Calculated properties

In experiments on bulk PbI2 (4-layer polytype, P63mc), the band gap is 2.56 eV (4.2 K). When a free-standing 2D crystal of PbI2 (lead iodide) [P6_3mc, hexagonal] (2-layer stack) is calculated with HSE06@PBE, the theoretical E_g is 3.09 eV.

In the lab, Rb2PtI6 (Fm-3m) shows a band gap of 1.33 eV (powder). When Rb2PtI6 [Fm-3m] is calculated with HSE06@PBE, the theoretical E_g is 1.12 eV.